Calculated properties

Crystal  Space group  measured  Functional  Result
palladium silver antimonide (Pd5Ag2Sb)  I4/mmm  -  r2SCAN meta-GGA  ρ_calc 11.18 g/cm^3; avg. NN distance rNN 2.786 angstrom; a-axis length 4.123 angstrom; lattice parameter c 15.19 angstrom; mean distance between the antimony site and the 12 closest atoms 2.821 angstrom
intermetallic Ru2Pt7  P-31m  -  DFT (PBEsol)  ρ_calc 19.75 g/cm^3; avg. NN distance rNN 2.709 angstrom; a-axis length 4.764 angstrom; lattice parameter c 6.707 angstrom; mean distance between the ruthenium site and the 12 closest atoms 2.729 angstrom
Ag2BiSbS2Cl4  Amm2  -  r2SCAN+D3(BJ)  ρ_calc 5.325 g/cm^3; avg. NN distance rNN 2.608 angstrom; a-axis length 8.663 angstrom; lattice parameter b 3.940 angstrom; lattice parameter c 13.75 angstrom; mean distance between the silver site and the 4 closest atoms 2.667 angstrom
osmium iron phosphide (OsFeP2)  P21/m  -  DFT (PBEsol)  ρ_calc 10.43 g/cm^3; avg. NN distance rNN 2.259 angstrom; a-axis length 5.334 angstrom; lattice parameter b 3.087 angstrom; lattice parameter c 5.962 angstrom; β (conventional cell) 91.70 °
WTa2S4Se2  P-6m2  -  r2SCAN+D3(BJ)  ρ_calc 7.560 g/cm^3; avg. NN distance rNN 2.487 angstrom; a-axis length 3.314 angstrom; lattice parameter c 19.21 angstrom; mean distance between the tantalum site and the 6 closest atoms 2.465 angstrom
In4BPSb4  R3m  -  r2SCAN meta-GGA  ρ_calc 5.357 g/cm^3; avg. NN distance rNN 2.623 angstrom; a-axis length 4.424 angstrom; lattice parameter c 54.20 angstrom; mean distance between the boron site and the 4 closest atoms 2.514 angstrom
C5H8NO3PTe  P21/c  -  HSE06+D3  ρ_calc 2.163 g/cm^3; avg. NN distance rNN 1.176 angstrom; a-axis length 8.395 angstrom; lattice parameter b 11.35 angstrom; lattice parameter c 9.311 angstrom; β (conventional cell) 91.71 °
Tl4CdHgSi2Se8  P-42m  -  r2SCAN meta-GGA  ρ_calc 6.825 g/cm^3; avg. NN distance rNN 2.612 angstrom; a-axis length 8.089 angstrom; lattice parameter c 6.761 angstrom; mean distance between the selenium site and the 2 closest atoms 2.503 angstrom
SnTaPt2Se8  P2/m  -  r2SCAN+rVV10  ρ_calc 7.766 g/cm^3; avg. NN distance rNN 2.550 angstrom; a-axis length 6.414 angstrom; lattice parameter b 3.700 angstrom; lattice parameter c 11.91 angstrom; β (conventional cell) 90.11 °
intermetallic CdHf2Mo  P4/mmm  -  r2SCAN meta-GGA  ρ_calc 11.88 g/cm^3; avg. NN distance rNN 2.897 angstrom; a-axis length 3.395 angstrom; lattice parameter c 6.855 angstrom; mean distance between the hafnium site and the 9 closest atoms 2.963 angstrom
intermetallic AuCd4  I4/mmm  -  DFT (PBEsol)  ρ_calc 10.83 g/cm^3; avg. NN distance rNN 2.973 angstrom; a-axis length 3.063 angstrom; lattice parameter c 21.13 angstrom; mean distance between the cadmium site and the 12 closest atoms 3.059 angstrom
scandium ruthenium gallium germanide (Sc3RuGa3Ge2)  P-62m  -  r2SCAN meta-GGA  ρ_calc 6.261 g/cm^3; avg. NN distance rNN 2.648 angstrom; a-axis length 6.665 angstrom; lattice parameter c 4.070 angstrom; mean distance between the ruthenium site and the 9 closest atoms 2.642 angstrom
Li2CdGeSe2Te2  Ama2  -  r2SCAN meta-GGA  ρ_calc 4.460 g/cm^3; avg. NN distance rNN 2.537 angstrom; a-axis length 8.490 angstrom; lattice parameter b 8.727 angstrom; lattice parameter c 12.30 angstrom
P4Te3  R-3m  -  r2SCAN+D3(BJ)  ρ_calc 5.398 g/cm^3; avg. NN distance rNN 2.632 angstrom; a-axis length 3.778 angstrom; lattice parameter c 75.65 angstrom; mean first-shell distance ⟨R⟩ for the P site 2.649 angstrom
intermetallic PdPt2Ni8  C2/m  -  DFT (PBEsol)  ρ_calc 12.43 g/cm^3; avg. NN distance rNN 2.489 angstrom; a-axis length 12.93 angstrom; lattice parameter b 3.634 angstrom; lattice parameter c 5.709 angstrom; β (conventional cell) 105.7 °
intermetallic TiMo4Cu  F-43m  -  DFT (PBEsol)  ρ_calc 8.597 g/cm^3; avg. NN distance rNN 2.707 angstrom; a-axis length 7.260 angstrom; mean distance between the molybdenum site and the 6 closest atoms 2.567 angstrom
zirconium tungsten molybdenum carbide (ZrW2MoC4)  C2/m  -  r2SCAN meta-GGA  ρ_calc 11.35 g/cm^3
calcium lanthanum rhodium germanide (CaLaRh4Ge4)  P4/mmm  -  DFT (PBEsol)  ρ_calc 8.187 g/cm^3; avg. NN distance rNN 2.591 angstrom; a-axis length 4.138 angstrom; lattice parameter c 10.44 angstrom; mean distance between the rhodium site and the 4 closest atoms 2.440 angstrom
CTe2  Cmce  -  HSE06+D3  ρ_calc 3.955 g/cm^3; avg. NN distance rNN 1.899 angstrom; a-axis length 7.365 angstrom; lattice parameter b 6.453 angstrom; lattice parameter c 9.443 angstrom; mean first-shell distance ⟨R⟩ for the Te site 1.899 angstrom
iron indium silicide (Fe2InSi)  P4/mmm  -  DFT (PBEsol)  ρ_calc 8.366 g/cm^3; avg. NN distance rNN 2.463 angstrom; a-axis length 2.813 angstrom; lattice parameter c 6.385 angstrom; mean distance between the indium site and the 14 closest atoms 2.839 angstrom
Zr2NiSi  Pmmn  -  r2SCAN meta-GGA  ρ_calc 6.419 g/cm^3; avg. NN distance rNN 2.561 angstrom
HfZrIr2Co2Cd2  P-4m2  -  DFT (PBEsol)  ρ_calc 13.23 g/cm^3; avg. NN distance rNN 2.725 angstrom; a-axis length 4.454 angstrom; lattice parameter c 6.304 angstrom; mean distance between the cadmium site and the 8 closest atoms 2.728 angstrom
Ru2Co2Ag  I4mm  -  DFT (PBEsol)  ρ_calc 11.15 g/cm^3; avg. NN distance rNN 2.493 angstrom; a-axis length 2.611 angstrom; lattice parameter c 18.69 angstrom; mean distance between the silver site and the 12 closest atoms 2.737 angstrom
intermetallic Co2Cu3In5  P3m1  -  DFT (PBEsol)  ρ_calc 8.552 g/cm^3; avg. NN distance rNN 2.627 angstrom; a-axis length 3.052 angstrom; lattice parameter c 21.25 angstrom; mean distance between the cobalt site and the 6 closest atoms 2.631 angstrom
rubidium niobium oxide (Rb3NbO8)  I-42m  a = 7.061, c = 8.063 Å (single crystal, single-crystal X-ray diffraction)  r2SCAN meta-GGA  ρ_calc 3.948 g/cm^3; avg. NN distance rNN 1.862 angstrom; a-axis length 7.099 angstrom; lattice parameter c 7.966 angstrom; mean first-shell distance ⟨R⟩ for the Rb site 3.050 angstrom
V12W2SiGe  Fm-3  -  r2SCAN meta-GGA  ρ_calc 8.219 g/cm^3; avg. NN distance rNN 2.455 angstrom; a-axis length 9.556 angstrom; mean distance between the tungsten site and the 12 closest atoms 2.670 angstrom
tantalum ruthenium nickel silicide (TaRuNiSi3)  R3m  -  r2SCAN meta-GGA  ρ_calc 7.807 g/cm^3; avg. NN distance rNN 2.417 angstrom; a-axis length 3.934 angstrom; lattice parameter c 20.23 angstrom; mean distance between the tantalum site and the 10 closest atoms 2.678 angstrom
Li2ZnGeS2Se2  Fmm2  -  r2SCAN meta-GGA  ρ_calc 3.648 g/cm^3; avg. NN distance rNN 2.328 angstrom; a-axis length 7.574 angstrom; lattice parameter b 7.751 angstrom; lattice parameter c 11.60 angstrom; mean distance between the lithium site and the 4 closest atoms 2.449 angstrom
BaCa3S4  Cmmm  -  HSE06 hybrid DFT  ρ_calc 3.127 g/cm^3; avg. NN distance rNN 2.895 angstrom; a-axis length 8.353 angstrom; lattice parameter b 11.79 angstrom; lattice parameter c 4.161 angstrom; mean distance between the barium site and the 6 closest atoms 3.055 angstrom
KSbF6  R-3  KSbF6 (cubic, Ia-3): density 3.457 g/cm³  DFT (PBEsol)  ρ_calc 3.645 g/cm^3; avg. NN distance rNN 2.030 angstrom; a-axis length 7.574 angstrom; lattice parameter c 7.562 angstrom; mean distance between the antimony site and the 6 closest atoms 1.907 angstrom
gold indium germanide (Au6In2Ge)  C2/m  -  DFT (PBEsol)  ρ_calc 14.88 g/cm^3; avg. NN distance rNN 2.831 angstrom; a-axis length 4.934 angstrom; lattice parameter b 15.68 angstrom; lattice parameter c 4.912 angstrom; β (conventional cell) 119.4 °
barium strontium sulfide (BaSr2S3)  C2/m  -  HSE06 hybrid DFT  ρ_calc 3.865 g/cm^3; avg. NN distance rNN 3.043 angstrom; a-axis length 7.548 angstrom; lattice parameter b 13.07 angstrom; lattice parameter c 7.550 angstrom; β (conventional cell) 109.5 °